When KBr (phase not stated) is measured, the band gap is 7.4 eV (single crystal, direct).
Q: What does GW (G₀W₀@PBE) give for KBr (potassium bromide) (space group Pm-3m)?
A: The computed energy gap is 6.39 eV.

Q: What does LDA (VWN) give for TiMo3 (space group P2/m) (on the lattice of WMo3)?
A: The mean density of states in a window of roughly ±0.2 eV centred on E_F is 0.828 states/eV per atom and the mean magnitude of the group velocity on the Fermi surface is 4.454 10⁵ m/s.

Experiment gives unstrained SrS (NaCl structure, Fm-3m) a smallest direct gap of 4.83 eV (2 K, at X).
Task: estimate the HSE06 hybrid DFT result for SrS (space group Fm-3m) (on the lattice of BaS).
Answer: computed min. direct gap 3.878 eV

Q: What does GGA-PBEsol give for ordered Cs0.25K0.75Br (space group Pm-3m) (remark: doubtful)?
A: The hole conductivity effective mass (directional harmonic mean) is 1.105 m₀.

Task: estimate the GGA-PBEsol result for intermetallic TiCuAl (space group F-43m).
Answer: VRH shear modulus G 63.59 GPa, isotropic Young's modulus in the Voigt–Reuss–Hill (VRH) scheme 162.1 GPa, elastic stiffness c11 201.1 GPa, elastic stiffness c12 79.32 GPa, elastic stiffness c44 65.46 GPa and ν_VRH 0.275

Task: estimate the PET-OMat-S (machine-learned potential) result for HfNbTiN3 (space group I4mm) (remark: without LO-TO splitting).
Answer: ω_max(Γ) 632 cm-1

Q: What does r2SCAN meta-GGA give for BaAlGeH (space group P3m1)?
A: The computed energy gap is 0.96 eV.

Experimentally, GeTe (R3m) has a bulk modulus of 38.7 GPa (rhombohedral, ceramic, 300 K, derived from ultrasonic sound velocities).
Q: What does GGA-PBEsol give for alpha-germanium telluride?
A: The bulk modulus K is 44 GPa.

Task: estimate the PBE+D3(BJ) result for the magnesium lithium oxide MgLi2O2 (space group P-3m1).
Answer: Debye temperature from elastic constants 933.1 K

Q: What does GGA-PBEsol give for CuGeP2 (space group I-42d) (remark: without LO-TO splitting)?
A: The ω_max(Γ) is 357 cm-1.

In experiments on ZnSiN2 (Pna21), the refractive index is 2.179 (film, at 676.4 nm, in the basal plane, TE min guided mode, assumed to be n_x).
Task: estimate the GGA-PBEsol result for ZnSiN2 (zinc silicon nitride) (space group R-3m).
Answer: lowest zone-center optical phonon frequency (negative if imaginary) 96.41 cm-1, average high-frequency dielectric constant 6.742, zero-frequency electronic refractive index (directional average) 2.597 and birefringence (n_e − n_o) 0.157

Task: estimate the B3LYP result for half-Heusler LiMgP.
Answer: computed min. direct gap 3.857 eV